DFT results

crystal, symmetry, observed, functional, calculated band-gap energy (incl. SOC) [eV]
Mg1 Sb1, "Pnma, no. 62", -, hybrid DFT (HSE06), 0.00
Ba2 In4 Ir1 Rh1, "Amm2, no. 38", -, DFT (r2SCAN), 0.00
Ag3 Au8 In1, "P2/m, no. 10", -, DFT (r2SCAN), 0.00
La6Ga11NbO28, C2, "La3Ga5.5Nb0.5O14 (Ca3Ga2Ge4O14 type, trigonal (also called orthorhombic in the paper), P321): band gap 3.95 eV (powder, 300 K, UV-vis absorption)", hybrid DFT (HSE06), 5.01
CaAg2TeSe4, Imma, -, hybrid DFT (HSE06), 0.00
As1 Ba2 Eu2 O1 Sb1, "I4mm, no. 107", -, r2SCAN+rVV10, 0.00
In2 Ti5 W1, "I4/mmm, no. 139", -, DFT (r2SCAN), 0.00
In1 P1 Pd3, "P1, no. 1", -, hybrid DFT (HSE06), 0.00
La3 P2 Sb1, "Immm, no. 71", -, hybrid DFT (HSE06), 0.00
Ag2 Au1 Ga2, "C2/c, no. 15", -, DFT (r2SCAN), 0.00
LaMgPbH, P4/nmm, -, hybrid DFT (HSE06), 0.00
As2 Ir2 K1, "I4/mmm, no. 139", -, DFT (r2SCAN), 0.00
C1 Co2 Sn2 Y2, "C2/m, no. 12", -, DFT (r2SCAN), 0.00
Ba2YbInSe5, Cmc21, -, r2SCAN+rVV10, 0.00
Hf3 Sn1 Ti3, "P63/m, no. 176", -, DFT (r2SCAN), 0.00
Fe1 Ir2 Zr3, "Cmmm, no. 65", -, DFT (r2SCAN), 0.00
Ga1 Ir1 Ru1 Si1, "F-43m, no. 216", -, hybrid DFT (HSE06), 0.00
Ge2 Sb1 Zr5, "I4/mcm, no. 140", -, DFT (r2SCAN), 0.00
Ca3 Pd4 Sn2, "C2/m, no. 12", -, DFT (r2SCAN), 0.00
Ba12RhPt5, C2/m, -, r2SCAN+rVV10, 0.00
Ti2Ta8Ir, C2/m, -, DFT (r2SCAN), 0.00
La3IrIn3Ge2, P-62m, -, DFT (r2SCAN), 0.00
Ag4 Ge1 Te4, "Cmcm, no. 63", -, hybrid DFT (HSE06), 0.10
S2 Se1 Tl4, "Cmcm, no. 63", -, hybrid DFT (HSE06), 0.08